Calculated properties

Crystal & Space group & Case & Method & Remark & Result & observed \\
\hline
CaPbHgO2Cl2 & Cm & - & WC & - & calculated smallest direct gap 2.729 eV & - \\
C2H12F6N6Ti & C2/m & +2.4% biaxial strain in the (001) plane & GW (G₀W₀@r2SCAN) & - & calculated smallest direct gap 7.350 eV & - \\
Cd2SiO4 & I4/mmm & on the lattice of Ca2SiO4 & B3LYP & - & calculated smallest direct gap 3.905 eV & - \\
FeN3O3Br & P63mc & pressurized to 2 GPa & vdW-DF-C09 & - & calculated smallest direct gap 1.186 eV & - \\
cadmium telluride (CdTe) & - & shear strain of +4.5% between the [001] and [110] directions & HSE06 & - & calculated smallest direct gap 1.380 eV; energy relative to the unstrained cell 4.586 meV/atom; shear stress 0.922 GPa & unstrained CdTe (sphalerite, F-43m): band gap = 1.5 eV (at Γ) \\
titanium triselenide (TiSe3) & Cmcm & - & HSE06+D3(BJ) & doubtful & calculated smallest direct gap 0.637 eV & - \\
C6H12S2 & P-1 & - & r2SCAN+D3(BJ) & - & calculated smallest direct gap 2.479 eV & - \\
magnesium orthogermanate (Mg2GeO4) & I-42d & +1.5% (001) biaxial strain & HSE06 & - & calculated smallest direct gap 5.111 eV; energy relative to the unstrained cell 2.177 meV/atom; mean in-plane stress, positive in tension 2.067 GPa & Mg2GeO4 (spinel, Fd-3m): optical gap = 5.1 eV (film, spectroscopic ellipsometry) \\
Ba2Ca2Hg2AsPBi2 & Cm & - & r2SCAN0 & - & calculated smallest direct gap 1.028 eV & - \\
scheelite yttrium niobate & - & pressurized to 3 GPa & HSE06 & - & calculated smallest direct gap 5.763 eV & YNbO4 (C2/c) at ambient pressure: band gap = 4.1 eV (powder, absorption edge and luminescence excitation) \\
Pt2SnGeSe2 & P21 & -1.5% biaxial strain in the (001) plane & HSE06 & - & calculated smallest direct gap 1.267 eV; energy relative to the unstrained cell 8.048 meV/atom; mean in-plane stress, positive in tension -4.483 GPa & - \\
carbon ditelluride (CTe2) & P42/mnm & pressurized to 3 GPa & HSE12+SOC & - & calculated smallest direct gap 0.963 eV & - \\
ordered CdS0.125Se0.875 & P3m1 & - & HSE06 & - & calculated smallest direct gap 1.581 eV & - \\
AuCl3 & P21/c & -1% biaxial strain in the (001) plane & evGW@r2SCAN & - & calculated smallest direct gap 4.508 eV & - \\
ScBiTe3 & P-1 & - & B3PW91 & - & calculated smallest direct gap 1.982 eV & - \\
ScSb2O4Cl & P4/mmm & - & HSE06 & - & calculated smallest direct gap 2.459 eV; hole mass (harmonic mean over directions) 0.689 m_e & - \\